First-principles data

Ba₂MnMoO₆ (Fm3̄m) by PBEsol (remark: doubtful: the moment doesn't fit the electron count, so bands are partly filled on this k-mesh) -> highest spin moment of any atom 3.544 Bohr magnetons; vs observed: ordered moment = 4.04 μB (cubic rock-salt-ordered double perovskite, powder, for Mn, neutron diffraction)
Mg3ZnO4 (Pm-3m), neutral Mg vacancy, 32-atom cell by mBJ -> highest spin moment of any atom 0.187 Bohr magnetons
WVS₂Se₂ (P6̄m2) by LDA -> highest spin moment of any atom 0.002 Bohr magnetons, spin polarisation in the vicinity of the Fermi level -13.60 %
K₂ReI₃Cl₃ (Fmm2) by HSE06 -> highest spin moment of any atom 2.671 Bohr magnetons
rhombohedral CrCl₃, freestanding sheet, 1 layer by LDA -> highest spin moment of any atom 2.876 Bohr magnetons
Eu₂HgCd (I4/mmm) by PBE -> highest spin moment of any atom 6.586 Bohr magnetons
GeSiN₂O (Cm), V_Ge× center, under -1.5% of biaxial strain in the (001) plane (on the ordered crystal's own axes), 35-atom cell by PBE -> highest spin moment of any atom 0.549 Bohr magnetons
In2PAs (P-4m2), neutral As vacancy, 32-atom cell by HSE06 -> highest spin moment of any atom 0.054 Bohr magnetons